Simulation summary

Calculations on α-cristobalite AlPO$_{4}$ with r2SCAN yield an atomic volume of 14.7 Å^3/atom. Measurements on AlPO4 (P3221) find a volume of 12.88 Å³/atom (298 K, diffraction).
With r2SCAN, we obtain for NaZnP (P63/mmc) an atomic volume of 19.9 Å^3/atom.
With r2SCAN, we obtain for C40 MoSi$_{2}$ an atomic volume of 13.3 Å^3/atom. Experiment gives MoSi2 (I4/mmm) a volume of 13.42 Å³/atom (diffraction).
With PBE, we obtain for CrGaB (Cmcm, #63) an atomic volume of 10.5 Å^3/atom.
Calculations on beta-Ca$_{3}$Al$_{2}$N$_{4}$ with PBE yield an atomic volume of 13.5 Å^3/atom. Measurements on it find a volume of 13.42 Å³/atom (293 K, diffraction).
With r2SCAN+rVV10, we obtain for LiSrP (P63/mmc) an atomic volume of 22.0 Å^3/atom.
Calculations on Al2(CN2)3 (C2/m) with r2SCAN yield an atomic volume of 10.6 Å^3/atom.
With r2SCAN+rVV10, we obtain for CoMnSe$_{2}$ (I$\bar{4}$2d, #122) an atomic volume of 22.6 Å^3/atom.
With r2SCAN+U, we obtain for Sr$_{3}$Fe$_{2}$O$_{4}$F$_{4}$ (Imm2, #44) an atomic volume of 13.3 Å^3/atom.
With r2SCAN+rVV10, we obtain for BaAl$_{2}$S$_{4}$ (Ama2, #40) an atomic volume of 25.2 Å^3/atom.
With r2SCAN, we obtain for Li7VN4 (P42/nmc) an atomic volume of 9.1 Å^3/atom. Measurements on it find a volume of 9.29 Å³/atom (diffraction).
With r2SCAN, we obtain for Cu$_{5}$ScS$_{4}$ (Pm, #6) an atomic volume of 16.1 Å^3/atom.